Simulation summary

PBE+D3(BJ) gives a sheet of monoclinic InSe (C2/m) (1 layer) a cleavage energy of 0.5 J/m².

rSCAN gives Rb₃CuO₂ (P2₁/c, monoclinic) a calculated widest gap near the Fermi level of 1.722 eV and a calculated gap between filled and empty levels of 1.722 eV.

GGA-PBEsol predicts that the (110) surface of MnZn (Pm-3m, cubic) (slab thickness = 4.2 Å) has a magnetic moment of 1.6 μB per atom.

HSE06@PBE gives LiNbO3-type LiTaO₃ a calculated band gap of 5.6 eV. As measured, LiTaO3 (R3c) has a band gap of 4.53 eV (powder, diffuse reflectance).

r²SCAN gives the (11-20) surface of YLuO₃ (P3m1, trigonal) (slab thickness = 5.5 Å) an electron affinity of 1.4 eV.

rev-vdW-DF2 predicts that a nanosheet of GeC (P-6m2, hexagonal) (3-layer) has an ionization energy of 5.1 eV.

PBE+D3(BJ) gives the (010) surface of Al₂InGa₂P₃As₂ (Cm, monoclinic) (slab thickness = 8.0 Å) an ionization energy of 5.2 eV.

HSE06@PBE predicts that a sheet of Bi2SbAsSeTe5 (Pm) (2 layers) has a calculated smallest direct gap of 0.720 eV.

GGA-PBEsol predicts that substitutional Cd on the Ga site (Cd_Ga) (site 2 of 4) in Ga₆P₅N (Cm, monoclinic) (1-in-18 replacement) has a lattice constant a of 6.467 Å, a lattice constant b of 11.15 Å, a lattice constant c of 6.569 Å, a mean distance from the doped site to its nearest neighbour of 2.309 Å and a change in volume per atom of 1.056 %.

GGA-PBE predicts that the (11-20) surface of TaWCO (P3m1) (6.1 Å film) (remark: doubtful: the gap is so narrow that the bands may be crossed or inverted) has a calculated band gap of 0.1 eV.

rigid-ion Morse (force field) gives Sc2SiGeO7 (Cm) a volume of 12 Å³ per atom.

GGA-PBEsol predicts that the (010) surface of SiGe (Ama2, orthorhombic) (H-terminated 11.1 Å slab) has an ionization energy of 4.7 eV.

DFT-LDA gives the (001) surface of C54 TiSi₂ (slab thickness = 10.7 Å) a density of states within about 0.2 eV of the Fermi level of 0.583 states/eV per atom.

GGA-PBE predicts that the (110) surface of Li₂AgCd (F-43m, cubic) (slab thickness = 6.9 Å) has a work function of 3.7 eV.

GGA-PBE gives the (100) surface of NbW (Cmmm, orthorhombic) (slab thickness = 8.1 Å) a density of states within about 0.2 eV of the Fermi level of 1.036 states/eV per atom.

GGA-PBEsol gives oP10-CrB₄ a formation energy of -0.4 eV per atom.